Simulation summary

Crystal, Space group, Case, experiment, Theory, Remark, Result
Bi₃IrO₇, Cmcm, "oxygen-site chlorine (Cl_O) (site 2 of 4), 1-in-28 replacement", -, r2SCAN, -, energy of substitution 1.7 eV
TaNiAl2, -, "(110) film, about 8 Å thick (on the ordered crystal's own axes), with Ga for the outermost Al", -, r2SCAN, -, electron work function 4.4 eV
Zn₂HgCdTe₃Se, Pm, -, -, PET-MAD-S 1.6 (machine-learned potential), -, atomic volume 30 Å³/atom
Ba₂HgSbBi (100), Cmc2₁, film 4.9 angstroms in thickness, -, SG4, doubtful: it includes the strain energy of another functional's geometry, specific surface energy 0.5 J/m2
Ga₄CdO₇, C2/c, "gallium-site mercury (Hg_Ga) (site 2 of 2), 1-in-8 replacement", -, LDA, doubtful: it includes the strain energy of another functional's geometry, energy of substitution 6.1 eV
AlTaTi (101̄0), P6₃/mmc, film 11.8 angstroms in thickness, -, r2SCAN, -, electron work function 3.9 eV
FeYF₆ (100), C2/m, film 7.9 angstroms in thickness, -, HSE06, -, magnetization M 0.6 μB/atom
GaAl₃Te₁₀, P1, -, -, r²SCAN0, doubtful: it includes the strain energy of another functional's geometry, alloy formation enthalpy from the C2/m parent compounds Al₂Te₅ and Ga₂Te₅ 0.578 meV per atom
TaGaO₄, Cmmm, "oxygen-site nitrogen (N_O) (next to 1 Ga and 2 Ta), 1-in-16 replacement", "undoped TaGaO4 (P2/c): band gap = 4.61 eV (powder, diffuse reflectance)", DD-r²SCANH, -, theoretical widest band gap in the vicinity of the Fermi level 3.486 eV; theoretical E_gap (HOMO-LUMO) 3.486 eV; net spin magnetic moment per cell 1 μ_B; maximum atom-resolved spin moment 0.712 μ_B
InAgSe₂, R3̄m, -, "a = 3.947, c = 19.884 Å (α-NaFeO2 type, 300 K, metastable high-pressure phase at 1 bar)", PBEsol, -, a-axis lattice constant 3.940 angstrom; c-axis lattice parameter 19.33 angstrom
Ga₄CuRh₃, C2/m, "rhodium-site manganese (Mn_Rh) (12-fold site), 1-in-12 replacement", -, HSE06, -, energy of substitution 1.6 eV
Ni₅AsTeSe, Cmcm, -, -, r²SCAN+D3(BJ), -, atomic volume 15 Å³/atom
L21 GaCo₂Ta (110), -, film 8.3 angstroms in thickness, -, HSE06, doubtful: it includes the strain energy of another functional's geometry, specific surface energy 2.7 J/m2
Be₄B (100), P4/nmm, film 10.0 angstroms in thickness, -, rev-vdW-DF2, -, density of states within about 0.2 eV of the Fermi energy 0.119 states/eV per atom
Sc2Ni6B, Fm-3m, "(111) surface, 8.6 Å film", -, HSE06, -, density of states within about 0.2 eV of the Fermi energy 0.294 states/eV per atom
MoCs₂OF₅, I4mm, -, -, RS-DDH, -, maximum atom-resolved spin moment 0.920 μ_B
InPd₂Mg₃, P4/mmm, -, -, PBEsol, -, lowest q = 0 optical phonon frequency ν_opt (minus sign if imaginary) 58.94 cm-1
Ag₂TeO₃ (001), P2₁/c, film 3.6 angstroms in thickness, -, HSE06, -, CBM depth below vacuum 2.2 eV
NiPS (010), P2₁/c, film 10.9 angstroms in thickness, -, HISS, doubtful: it includes the strain energy of another functional's geometry, specific surface energy 0.2 J/m2
Sn₂Ni₄Sr (101), I4/mcm, film 13.7 angstroms in thickness, -, PBEsol, -, theoretical band gap 0.0 eV
Ga₃BNAs₃, P1, "neutral interstitial hydrogen (Hᵢ), 32-atom simulation cell, with respect to the elemental phases", -, LDA, doubtful: it includes the strain energy of another functional's geometry, formation energy -0.6 eV
TaHf₂Ge₆ (001), C222, film 13.8 angstroms in thickness, -, HSE06, doubtful: it includes the strain energy of another functional's geometry, specific surface energy 1.8 J/m2
Zn₃AuSr₂, Fmmm, "zinc-site gallium (Ga_Zn) (site 2 of 2), 1-in-18 replacement", -, r2SCAN, -, energy of substitution -0.4 eV
NiScMg (110), P4/mmm, film 9.0 angstroms in thickness, -, HSEsol, -, density of states within about 0.2 eV of the Fermi energy 0.565 states/eV per atom
In₅Sr (101̄0), P6/mmm, film 9.0 angstroms in thickness, -, r2SCAN, -, density of states within about 0.2 eV of the Fermi energy 0.426 states/eV per atom
In₂PtSc, Cmcm, -, -, HSE06, doubtful: it includes the strain energy of another functional's geometry, E_form -0.8 eV atom⁻¹
Pt₃TiSi₆ (112̄0), P3m1, film 5.7 angstroms in thickness, -, PBEsol, -, specific surface energy 1.5 J/m2
AuNi₂Se₃, P3̄m1, "gold-site silver (Ag_Au), 1-in-6 replacement", -, HSE06, -, density of states within about 0.4 eV of the Fermi energy 0.160 states/eV per atom
Al₂Fe₃Si₃, P1̄, "silicon-site germanium (Ge_Si) (6-fold site), 1-in-12 replacement", -, HSE06, -, energy of substitution 0.6 eV
CuY₃O, Cmcm, -, -, BEEF-vdW, -, theoretical band gap 0.0 eV
PtRh₂Ru (110), P4mm, film 5.7 angstroms in thickness, -, PBEsol, -, specific surface energy 2.8 J/m2
Sn₂S₃Se, Cm, "sulfur-site arsenic (As_S) (site 3 of 3), with 5.56% arsenic", -, r²SCAN+D3(BJ), -, net spin magnetic moment per cell 0.999 μ_B; maximum atom-resolved spin moment 0.256 μ_B